Simulation summary

formula & symmetry & case & method & remark & result & measured \\
\hline
AgAlGeO$_4$ & No. 82 & +1.2% isotropic strain within the (001) plane & SCAN & - & average electron effective mass 0.49 mₑ & - \\
BaAg2GeSSe3 & P1 & - & BEEF-vdW & - & harmonic mean of the directional hole effective masses 0.432 mₑ & - \\
CuBS2 & P21 & - & HSE06 & - & V/N 16 Å3/atom & - \\
HfMnCoRh & No. 216 & - & r2SCAN & - & unit-cell edge length a 6.194 angstrom; mass density 11.05 g/cm3; average distance from each atom to its closest neighbor 2.682 angstrom; shortest Hf–neighbor distance in the first coordination shell 2.682 angstrom; maximum distance from Hf to its first-shell neighbors 2.682 angstrom & - \\
MgHg$_2$ZnTe$_4$ & No. 160 & - & WC & - & ΔE$_f$ -0.3 eV per atom & - \\
InAlNSb & No. 156 & - & LDA & - & ΔE$_f$ -0.1 eV per atom & - \\
Ba$_3$SiSe & No. 74 & - & r2SCAN & - & transverse acoustic velocity v$_T$ in polycrystalline form 1.508 km/s; θ$_D$ from the mean sound velocity 143.2 K & - \\
Cs$_2$NiTeO$_6$ & No. 164 & P = 12 GPa & GW (G₀W₀@r²SCAN) & - & theoretical minimum direct band gap 4.104 eV & - \\
CuCrTe2 & R-3m & at 4 GPa & HSE06 & - & maximum site-projected spin moment 3.269 Bohr magnetons & - \\
Cs2AgBiCl6 double perovskite & Fm-3m & -1.5% biaxial strain in the (001) plane & LDA & - & theoretical band-gap energy 1.6 eV & unstrained Cs2AgBiCl6 (Fm-3m): optical gap = 2.77 eV (at an unstated temperature) \\
Cs$_6$AgAuS$_2$ & No. 187 & - & PBEsol & - & average electron effective mass 0.55 mₑ & - \\
MgCr2Pd9 & I4/mmm & - & PET-OMat-S (machine-learned potential) & not the ground state & lowest q = 0 optical phonon frequency ν$_{opt}$ (minus sign if imaginary) 54.20 1/cm & - \\